Task: estimate the HSE06@PBE result for orthorhombic K2AgBi (space group Cmcm) (-0.75% uniaxial strain along [100]).
Answer: calculated min. direct gap 1.484 eV

Q: What does WC give for a two-dimensional structure of SnO (stannous oxide) (+1% uniaxial strain along a shortest lattice vector, other dimensions held)?
A: The E_vac − E_CBM is 2.27 eV.

Task: estimate the r²SCAN result for W3MoO12 (space group I4mm) (at 2 GPa) (remark: doubtful).
Answer: hole effective mass m_h* harmonically averaged over directions 1.605 mₑ

Q: What does SevenNet-l3i5 (machine-learned potential) give for SrMg2Bi2 (space group P-3m1)?
A: The bulk elastic modulus is 32 GPa.

Q: What does PBE+D3(BJ) give for monoclinic VOF3 (vanadium(V) oxyfluoride) (space group P21/c)?
A: The minimum nearest-neighbour distance for V is 1.572 Å.

Q: What does LDA give for CuBiPCl (space group P3m1)?
A: The enthalpy of formation is -0.26 eV per atom.

Q: What does PBE give for WN (space group P63mc)?
A: The mean atomic volume is 10.3 A^3/atom.
In the lab, WN (P-6m2) shows a volume of 10.23 Å³/atom (diffraction).

Q: What does PBE give for Pt3NiS4 (space group R3m)?
A: The D(E) averaged from about 0.2 eV below to about 0.2 eV above E_F is 0.575 states/eV per atom.

Task: estimate the LDA result for orthorhombic PbSiGe2 (space group Pmm2) (+2.25% shear strain between [100] and [001]).
Answer: calculated band gap E_g 0.00 eV

Task: estimate the PBE result for Cu (space group Fm-3m).
Answer: D(E) averaged from about 0.2 eV below to about 0.2 eV above E_F 0.304 states/eV per atom, average Fermi velocity 10.91 10⁵ m/s, Hill shear modulus 50.26 GPa, polycrystalline Young's modulus (Hill) 134.5 GPa, C11 173.0 GPa and C12 120.8 GPa
Measurements on it find a shear modulus of 48 GPa (fcc), a Young's modulus of 120 GPa (293 K, soft), a C11 of 169 GPa (cubic, single crystal, 298 K, adiabatic) and a C12 of 121.4 GPa (cubic, single crystal, 298 K).

Q: What does GFN1-xTB (tight binding) give for β-divanadium nitride (space group P-31m) (+1% uniaxial strain along [11-20])?
A: The E(ε) − E(0) is 0.701 meV per atom and the uniaxial stress (tension positive) is 1.708 GPa.

Task: estimate the B3LYP result for YScInN3 (space group P3m1).
Answer: calculated min. direct gap 3.617 eV